hexagonal elemental nitrogen in P63/mmc (uniaxial strain ∥ [11-20]: +1.5%) was studied in r2SCAN+D3(BJ) (remark: doubtful: two programs disagree under rev-vdW-DF2), where its mean atomic volume equals 20.3 Å³/atom.
Within PBEsol, cubic caesium platinide in Fm-3m is found to have a mean atomic volume of 41.2 Å³/atom.
B2 zirconium cobalt in Pm-3m was studied in optB86b-vdW (remark: not the ground state), where its mean atomic volume equals 15.7 Å³/atom. Experiment gives ZrCo (Pm-3m) a volume of 16.09 Å³/atom (diffraction).
hexagonal LuNi3Cu2 in P6/mmm was studied in PBEsol, where its mean atomic volume equals 13.1 Å³/atom.
Within LAK, Ba2InPO6 in Fm-3m is found to have a mean atomic volume of 12.7 Å³/atom.
MgZnZr2Bi2 in Imma was studied in optPBE-vdW, where its mean atomic volume equals 24.3 Å³/atom.
MgPtPdSn in F-43m was studied in HSE06, where its mean atomic volume equals 16.7 Å³/atom.
Within r2SCAN-L, Y3ZrN4 in Cmmm is found to have a mean atomic volume of 13.8 Å³/atom.